According to DFT (PBEsol), AlAsInSb (Pmm2) has a formation energy per atom of -0.17 eV per atom. According to MEAM (force field), Ni₅Pd₃ (I4/mmm) (+1% (001) biaxial strain) has a strain energy per atom of 1.521 meV per atom and a half-trace of the in-plane stress tensor (compression negative) of 1.893 GPa. According to HSE06@PBE, CsLaS₂ (R3̄m) (+3% (0001) biaxial strain, out-of-plane dimension fixed) has a theoretical VBM–CBM gap of 3.42 eV. According to optB88-vdW, Mo₃Te₈W (Pmm2) has a theoretical VBM–CBM gap of 0.70 eV. At the HSE06@PBE level, CdO₈W₂Zn (P2) shows a theoretical VBM–CBM gap of 4.68 eV. According to DFT (PBEsol), a freestanding sheet of Bi₂Te₃ (bismuth telluride) (uniaxial strain of +2% parallel to the shortest primitive vector) has a strain energy per atom of 2.006 meV per atom and a uniaxial stress (tension positive) of 0.991 N/m. At the PBE+D3 level, AgGaH₄O₄ (P2/m) shows an atomic volume of 9.4 Å^3/atom. At the PBE+D3(BJ) level, AlB3N4 (Pmm2) (at 4.5 GPa) shows a longest N bond length in the first coordination shell of 1.582 Å and a (V − V0)/V0 of -9.024 %. According to SevenNet-l3i5 (machine-learned potential), Bi₂O₇Os₂ pyrochlore (+1.5% (001) biaxial strain, out-of-plane dimension fixed) has a strain energy per atom of 7.063 meV per atom and a half-trace of the in-plane stress tensor (compression negative) of 5.643 GPa. At the HSE06@PBE level, CdSSe₄ (Pmn2₁) (ε_[100] = +0.8%, uniaxial) shows a theoretical min. direct gap of 1.336 eV. At the Tersoff (force field) level, SiC7 (P-43m) (+2% biaxial strain in the (001) plane) shows an atomic volume of 6.9 Å^3/atom. At the DFT (PBEsol) level, Ni₃PtSi₂Ti₂ (Pm) (ε_[001] = +1.2%, uniaxial) shows an atomic volume of 12.8 Å^3/atom. At the PET-OMat-S (machine-learned potential) level, Ta2TiVB4 (P2/m) shows an incompressibility of 218 GPa. According to rev-vdW-DF2, AlP2N3 (C2/m) (remark: doubtful) has a DOS near EF (about ±0.4 eV) of 0.161 states/eV per atom. According to DFT (PBE), PbSn (R-3m) (+1.5% biaxial strain in the (10-10) plane) has an atomic volume of 30.3 Å^3/atom. At the RPBE level, ZrTiO4 (P-4m2) (at 6 GPa) (remark: doubtful) shows a directionally averaged hole effective mass (harmonic mean) of 1.145 m_e. According to r2SCAN meta-GGA, GeC (F-43m) (on the lattice of SiC) has an incompressibility of 333 GPa. According to HSE06@PBE, GeO₈PbSi₂ (C2) has a theoretical VBM–CBM gap of 3.67 eV. At the DFT (PBE) level, O₆Sn₂TiZr (Pmm2) (ε_[001] = +2%, uniaxial) shows a unit cell dimension a of 3.938 Å, a cell length b of 7.809 Å, a unit-cell edge length c of 4.754 Å, a volumetric mass density of 5.367 g/cm^3, a nearest-neighbor distance averaged over all atoms of 2.003 Å and a minimum distance from Ti to its nearest neighbors of 1.715 Å. At the r2SCAN meta-GGA level, In2GaAlO6 (R3) (+3% uniaxial strain along [11-20]) shows a theoretical VBM–CBM gap of 2.67 eV. According to DFT (PBEsol), Ir₃Pb (Pm3̄m) has a DOS near EF (about ±0.2 eV) of 1.315 states/eV per atom. According to r2SCAN meta-GGA, As₂Mn₂Sr (P3̄m1) (+1.6% (0001) biaxial strain) has a total magnetic moment per atom of 0.00 μ_B/atom. According to r2SCAN meta-GGA, BaNbO₆SrTi (Pmmm) has an atomic volume of 13.0 Å^3/atom. At the DFT (PBEsol) level, Ru4IrNi3 (Fmm2) (-3% biaxial strain in the (010) plane) shows an atomic volume of 12.0 Å^3/atom. According to HSE06@PBE, CaO₆Sn₂Sr (P4/mmm) (pressure: 8 GPa) has a theoretical min. direct gap of 4.078 eV. At the MACE-MPA-0 (machine-learned potential) level, Pb2ZrHfO6 (P4mm) (remark: without LO-TO splitting) shows an ω_max(Γ) of 726 cm-1. According to DFT (PBE), BiLi₂ (Fd3̄m) (at the lattice parameters of Au₂Bi) has a DOS near EF (about ±0.2 eV) of 0.541 states/eV per atom. According to DFT (PBE), Ta₂N (ditantalum nitride) (P6₃/mmc) has a volumetric mass density of 15.33 g/cm^3, a nearest-neighbor distance averaged over all atoms of 2.234 Å, a unit cell dimension a of 2.948 Å, a unit-cell edge length c of 10.82 Å and a mean distance between the tantalum site and the 3 closest atoms of 2.234 Å. In the lab, Ta2N (hexagonal, P63/mmc) shows a density of 15600 kg/m³. At the optB86b-vdW level, Ge₅Si (Imm2) (+0.75% (001) biaxial strain) shows an atomic volume of 23.4 Å^3/atom. At the rev-vdW-DF2 level, HfMoS3Te (P3m1) (-1% biaxial strain in the (0001) plane) shows a DOS near EF (about ±0.2 eV) of 0.263 states/eV per atom, a strain energy per atom of 2.776 meV per atom and a half-trace of the in-plane stress tensor (compression negative) of -2.043 GPa. According to DFT (PBEsol), AlAs (aluminum arsenide) has a theoretical VBM–CBM gap of 1.34 eV. Experiment gives AlAs (F-43m) a band gap of 2.2 eV (298 K). At the r2SCAN meta-GGA level, lonsdaleite (carbon) (P6₃/mmc) shows an atomic volume of 5.7 Å^3/atom. In the lab, C (P63/mmc) shows a volume of 5.56 Å³/atom (diffraction).